Crystal  Symmetry  System  Theory  Remark  Result  measured
monoclinic ordered LaGa0.5Al0.5Se3  C2/m, No. 12  -  LDA  -  theoretical bandgap energy 0.26 eV  -
orthorhombic Sr2Zr2P3Cl3  Amm2, No. 38  at 1 GPa  PBE  -  distance from phosphorus to the furthest atom in its first coordination sphere 2.561 Å; ΔV/V -3.540 %  -
trigonal Ge2VAsS5  P3m1, No. 156  on the lattice of Ge2VSbS5  LDA  -  theoretical bandgap energy 0.00 eV  -
Al2NAs  Pm  -  PBEsol  -  calculated density 3.753 g cm⁻³; mean nearest-neighbour distance 2.066 Å; unit cell dimension a 6.115 Å; b lattice parameter 3.528 Å; cell length c 11.72 Å; interaxial angle β in the conventional cell 90.25 deg  -
BaCrSTe  Pmm2  -  WC  -  magnetization M 1.00 μB/atom  -
rutile-type TeO2  -  -  r2SCAN+D3(BJ)  -  C44 47.85 GPa; isotropic Poisson ratio (VRH) 0.365  TeO2 (amorphous): Poisson's ratio 0.233 (298 K, ultrasonic)
rhombohedral ordered AgSe0.5Te0.5  R-3m, No. 166  -  PET-OMat-S (machine-learned potential)  -  Hill-averaged shear modulus G_H 17.22 GPa; VRH Young's modulus 47.43 GPa; C11 83.82 GPa; C12 47.48 GPa; C13 59.35 GPa; C33 82.12 GPa  -
MgNiO2  R-3m  -  PBEsol  -  maximum local spin moment 1.527 Bohr magnetons  -
orthorhombic LaAlZrO5  Amm2, No. 38  at 6 GPa  r2SCAN  doubtful  harmonic mean of the directional hole effective masses 4.571 mₑ  -
L10 MnGa  -  at 6 GPa  r2SCAN  -  density of states within about 0.2 eV of the Fermi energy 0.403 states/eV per atom; average electron speed at the Fermi level 6.174 10⁵ m/s; spin polarization near E_F -30.52 %; maximum local spin moment 2.874 Bohr magnetons  -
PbZr3O4F6  Fm-3m  -1.5% biaxial strain in the (001) plane  PBEsol  -  ΔE vs. the undeformed cell 4.734 meV per atom; average in-plane stress (tensile positive) -4.076 GPa  -
15R-SiC  R3m  -  LDA  -  atomic volume 10.3 Å³ per atom  SiC (P3m1): volume 10.34 Å³/atom (diffraction)